Calculated properties

With PBE, we obtain for SnYSbS₄ [I4̄m2] (on the lattice of SnBiSbS4) a mean NN distance of 2.745 Å and an average nearest-neighbor distance at the 6-coordinate Y site of 2.800 Å.
With PBE, we obtain for Ba₄ZrSn₃O₁₂ [Im3̄m] a density of 6.668 g/cm3, a mean NN distance of 2.270 Å, an a-axis lattice constant of 8.397 Å and an average nearest-neighbor distance at the 6-coordinate Zr site of 2.106 Å.
Calculations on Cu₂InGaSe₄ [I4̄] with PBEsol yield an a-axis lattice constant of 5.674 Å, a c-axis lattice parameter of 11.38 Å, a density of 5.689 g/cm3, a mean NN distance of 2.426 Å, a min. Se–1NN distance of 2.389 Å and a maximum first-shell Se–neighbour separation r_max of 2.604 Å.
Calculations on Ca2NF [P-3m1] with PET-MAD-S 1.6 (machine-learned potential) yield a Voigt–Reuss–Hill shear modulus of 29.43 GPa, an isotropic Young's modulus in the Voigt–Reuss–Hill (VRH) scheme of 77.70 GPa, an elastic stiffness coefficient c11 of 146.9 GPa, an elastic stiffness coefficient c12 of 48.50 GPa, an elastic stiffness coefficient c13 of 19.10 GPa and an elastic stiffness coefficient c33 of 180.5 GPa.
With PBE+D3, we obtain for CdHgBr₄ [P4̄m2] a B_0 of 15 GPa.
Calculations on SiC₃ [Pmm2] (at 2 GPa) with PBE+D3(BJ) yield a near-Fermi-level density of states (DOS, window half-width ≈ 0.2 eV) of 0.051 states/eV per atom.
With HSE06@PBE, we obtain for Pb₆SiO₈ [P6₃mc] a calculated band gap of 3.23 eV.
Calculations on zirconium ditelluride (ZrTe₂) [P3̄m1] (+1% biaxial strain in the (0001) plane) with PBE+D3(BJ) yield a near-Fermi-level density of states (DOS, window half-width ≈ 0.2 eV) of 0.322 states/eV per atom, an average v_F of 5.078 10⁵ m/s, an energy difference ΔE with respect to the unstrained lattice of 1.468 meV/atom and an average in-plane stress (tensile positive) of 0.834 GPa.
With r2SCAN, we obtain for W₂Mo₃ [C2/m] an a-axis lattice constant of 13.04 Å, a lattice parameter b of 4.469 Å, a c-axis lattice parameter of 2.742 Å, a density of 13.77 g/cm3, a mean NN distance of 2.736 Å and an interaxial angle β in the conventional cell of 98.00 deg.
Calculations on double perovskite Ba₂ScNbO₆ with SevenNet-0 (machine-learned potential) yield a volume of 14.5 A^3/atom.
With PET-OMAD-S (machine-learned potential), we obtain for YHg [Pm3̄m] a volume of 24.6 A^3/atom. As measured, it has a volume of 24.92 Å³/atom (diffraction).
Calculations on GeSSe [C2/m] with PBE+D3 yield an enthalpy of formation of -0.23 eV/atom.
With PBE, we obtain for Er2Mn12P7 [P-6] a volume of 12.7 A^3/atom.
Calculations on SnSiO₄ [Cmmm] (-0.5% biaxial strain in the (010) plane) with PBEsol yield an energy difference ΔE with respect to the unstrained lattice of 1.309 meV/atom and an average in-plane stress (tensile positive) of -3.717 GPa.
With PET-OMat-S (machine-learned potential), we obtain for alpha-germanium monotelluride [R3m] (-2% biaxial strain in the (0001) plane) a lowest Γ-point phonon frequency excluding acoustic modes (imaginary reported as negative) of 113.5 1/cm.
Calculations on Mg₃MnO₄ [Pm3̄m] (-2% biaxial strain in the (001) plane) with PBEsol (remark: doubtful) yield a directionally averaged hole effective mass (harmonic mean) of 1.292 m_e and an energy difference ΔE with respect to the unstrained lattice of 7.937 meV/atom.
With SevenNet-0+D3(BJ) (machine-learned potential), we obtain for AlInGa₂O₆ [P3̄m1] an enthalpy of formation of -2.09 eV/atom.
Calculations on copper(I) oxide (Cu₂O) [Pn3̄m] with PBEsol yield a calculated band gap of 0.53 eV. In experiments on Cu2O (Pn-3m), the band gap is 2.2 eV (cuprite).
With r2SCAN, we obtain for CdIn₂GeO₆ [P6̄m2] a near-Fermi-level density of states (DOS, window half-width ≈ 0.2 eV) of 0.075 states/eV per atom.
With LDA, we obtain for ScB2N3 [C2/m] (on the lattice of AlB2N3) (remark: doubtful: the cells may differ in a second way, such as a distortion that only some of them made, so their differences needn't come from the stated change) a calculated lowest direct bandgap of 1.436 eV.
With r2SCAN, we obtain for K₂Hg₃Te₄ [P4̄3m] (at 1 GPa) a calculated band gap of 0.37 eV.
Calculations on Fe2Co5Ni3 [P3m1] with SevenNet-0 (machine-learned potential) (remark: without LO-TO splitting) yield a top zone-centre optical mode of 344 1/cm.
With GLLB-SC, we obtain for cubic cesium tin tribromide (-2% uniaxial strain along [110]) a directionally averaged hole effective mass (harmonic mean) of 0.103 m_e.
Calculations on thortveitite-type indium germanate [C2/m] (at 12 GPa) with revPBE yield a volume of 12.7 A^3/atom. When In2Ge2O7 (C2/m) at ambient pressure is measured, the volume is 12.73 Å³/atom (300 K, diffraction).
With r2SCAN, we obtain for TaSrSe₂ [P6̄m2] a volume of 26.5 A^3/atom.
Calculations on β-zinc pyrovanadate [C2/m] (-3.6% uniaxial strain along [100]) with LDA yield an electron effective mass m* of 1.34 m_e.
Calculations on BVO (BiVO₄) [P4/nbm] (-2% biaxial strain in the (001) plane) with PBEsol yield an energy difference ΔE with respect to the unstrained lattice of 5.149 meV/atom and an average in-plane stress (tensile positive) of -3.378 GPa.
Calculations on ZrTiO4 [P-3m1] with LDA yield a calculated lowest direct bandgap of 2.365 eV. In the lab, ZrTiO4 (alloy, Pbcn) shows a band gap of 3.65 eV (diffuse reflectance at room temperature).
With PBEsol, we obtain for In₂AlN₃ [Imm2] (-1.2% uniaxial strain along [001]) an a-axis lattice constant of 3.375 Å, a lattice parameter b of 10.21 Å, a c-axis lattice parameter of 4.730 Å, a density of 6.089 g/cm3, a mean NN distance of 1.980 Å and a min. Al–1NN distance of 1.885 Å.
Calculations on MoRe3S4Te4 [R3m] (+3% biaxial strain in the (0001) plane, other dimensions held) with PBE yield a near-Fermi-level density of states (DOS, window half-width ≈ 0.4 eV) of 0.277 states/eV per atom, an energy difference ΔE with respect to the unstrained lattice of 18.59 meV/atom and an average in-plane stress (tensile positive) of 4.193 GPa.
Calculations on InGaSb₂ [Ima2] with PBEsol yield an enthalpy of formation of -0.08 eV/atom.
Calculations on GeBi₄Te₇ [P3̄m1] (+1.5% biaxial strain in the (0001) plane) with rev-vdW-DF2 yield a calculated lowest direct bandgap of 0.340 eV. When unstrained GeBi4Te7 (P-3m1) is measured, the band gap is 0.22 eV (0 K).